Simulation summary

Ag5Pb2O6 (space group P-31m, No. 162) | r²SCAN | average volume per atom 15.2 Å³ per atom; vs lab value: volume = 15.13 Å³/atom (diffraction)